First-principles data

Within PBE, monoclinic Co6HfZr2Si6 in C2/m, monoclinic (biaxially strained by +3% in the (100) plane) is found to have a volume of 13.9 Å³ per atom. Within PBE, monoclinic Y3Sc2In3N8 in Pm, monoclinic (uniaxial ε_[010] = +3%, ε⊥ = 0) is found to have a hole mass (harmonic mean over directions) of 2.818 m_e and a uniaxial stress, positive in tension of 5.279 GPa. Experimentally, TiAl3 (DO22, I4/mmm) has a formation enthalpy of -146.4 kJ/mol (298 K). Within MACE-MPA-0 (machine-learned potential), L12 TiAl3 in Pm-3m is found to have an energy of formation of -0.39 eV per atom. rhombohedral RuNiAl4 in R-3m, rhombohedral was studied in PBEsol, where its volume equals 15.8 Å³ per atom. monoclinic SnVSe4 in Pc, monoclinic was studied in MACE-MPA-0 (machine-learned potential), where its energy of formation equals -0.34 eV per atom. As measured, KTaO3 (Pm-3m) has a smallest direct gap of 4.35 eV (single crystal, spectroscopic ellipsometry). Within GW (G0W0@PBE), cubic potassium tantalate is found to have a theoretical smallest direct gap of 3.886 eV. NaYAsBr in P4/mmm (-2% biaxial strain in the (001) plane) was studied in PBEsol, where its energy relative to the unstrained cell equals 10.57 meV/atom and its mean in-plane stress, positive in tension equals -3.545 GPa. Within WC, orthorhombic InCuOTe in Pmm2, orthorhombic is found to have a density of states within about 0.2 eV of the Fermi level of 0.309 states/eV per atom and a mean Fermi velocity of 4.168 10⁵ m/s. Pb2TiTaO6 in P4/mmm was studied in rev-vdW-DF2, where its energy of formation equals -2.42 eV per atom. Within LDA, cubic Ir3Pd in Pm-3m, cubic is found to have a density of states within about 0.2 eV of the Fermi level of 1.572 states/eV per atom, a mean Fermi velocity of 3.722 10⁵ m/s, a shear modulus (Hill average) of 158.7 GPa, a Young's modulus (Hill average) of 415.0 GPa, an elastic constant C11 of 508.6 GPa and an elastic constant C12 of 284.0 GPa. Within PBE, orthorhombic ordered In0.25Sc0.75N in Pmm2, orthorhombic is found to have a static permittivity of 27.2. SnSc2Te4 in R-3m was studied in rVV10, where its bulk modulus equals 33 GPa. monoclinic ordered SnS1.5Se0.5 in Cm, monoclinic was studied in HSE06@PBE, where its theoretical smallest direct gap equals 1.925 eV. Within PET-OMat-S+D3(BJ) (machine-learned potential), Cd4Mn2Se3Te3 in Pm is found to have a lowest optical phonon at the zone centre (negative if imaginary) of 22.48 cm⁻¹. Mg2WB6 in P6/mmm was studied in PBE, where its energy of formation equals -0.20 eV per atom. Within EAM (force field), orthorhombic Fe3CoPd4Ni4 in Pmm2, orthorhombic (biaxially strained by -1.6% in the (001) plane) is found to have a volume of 12.5 Å³ per atom. Within PET-OMat-S (machine-learned potential), hexagonal Ni2HgSn in P-6m2, hexagonal is found to have an elastic constant C44 of 47.69 GPa. When unstrained Si3N4 (cubic spinel, Fd-3m) is measured, the band gap is 4.8 eV (powder, soft X-ray absorption and emission spectroscopy). willemite-II silicon nitride (biaxially strained by -0.5% in the (111) plane) was studied in HSE06@PBE, where its theoretical smallest direct gap equals 5.673 eV. tetragonal GaAl6P7 in I-4m2, tetragonal was studied in PBEsol (remark: doubtful), where its mean electron mass equals 0.34 electron masses. Within LDA, a free-standing 2D crystal of BiTeI (bismuth telluroiodide) (+1.5% in-plane biaxial strain) (remark: without LO-TO splitting) is found to have a top optical phonon of 158 cm⁻¹. Within PBEsol, trigonal ScInAlN3 in P3m1, trigonal (uniaxial ε_[11-20] = +1.5%, ε⊥ = 0) is found to have a hole mass (harmonic mean over directions) of 0.751 m_e, an energy relative to the unstrained cell of 2.960 meV/atom and a uniaxial stress, positive in tension of 5.774 GPa. tetragonal Zn3Ge in I4/mmm, tetragonal was studied in AM05, where its density of states within about 0.2 eV of the Fermi level equals 0.289 states/eV per atom and its mean Fermi velocity equals 13.74 10⁵ m/s. orthorhombic MnFe6Pt in Cmmm, orthorhombic was studied in PET-OMat-S (machine-learned potential) (remark: without LO-TO splitting), where its top optical phonon equals 287 cm⁻¹. Within PBE, B1 lead telluride (uniaxial ε_[111] = +1.5%, ε⊥ = 0) is found to have a mean distance to the nearest neighbour of 3.301 Å, a shortest distance from Pb to its first shell of neighbours of 3.301 Å and a longest distance from Pb to its first shell of neighbours of 3.301 Å. tetragonal SmYAu2Bi4 in P4mm, tetragonal was studied in MACE-MPA-0 (machine-learned potential), where its elastic constant C44 equals 16.78 GPa. Within revPBE, tetragonal BaCuOF in P4/nmm, tetragonal is found to have an energy of formation of -2.08 eV per atom. monoclinic ZnSiO3 (zinc metasilicate) in C2/m, monoclinic (uniaxial ε_[010] = +3%, ε⊥ = 0) was studied in rigid-ion Morse (force field) (remark: doubtful: it relaxed to a cell whose proportions differ from the given one's by over 8%; without LO-TO splitting), where its top optical phonon equals 943 cm⁻¹. Mo3Mn3IrPt in Pm (+4.5% biaxial strain in the (001) plane) was studied in vdW-DF-C09, where its density of states within about 0.2 eV of the Fermi level equals 1.162 states/eV per atom. A sheet of Zr4S5Se3 was studied in PBE, where its electron affinity equals 5.27 eV. Within SevenNet-l3i5 (machine-learned potential), tetragonal In2Ga2Al3P7 in I-4m2, tetragonal (under uniaxial strain of -2% in the [001] direction) is found to have an energy relative to the unstrained cell of 1.978 meV/atom and a uniaxial stress, positive in tension of -1.379 GPa. rutile tin dioxide (biaxially strained by +3% in the (001) plane) was studied in PBE, where its energy relative to the unstrained cell equals 17.25 meV/atom and its mean in-plane stress, positive in tension equals 7.006 GPa. Within GW (G0W0@PBE), orthorhombic FePI in Pmn2_1, orthorhombic is found to have a theoretical smallest direct gap of 0.832 eV.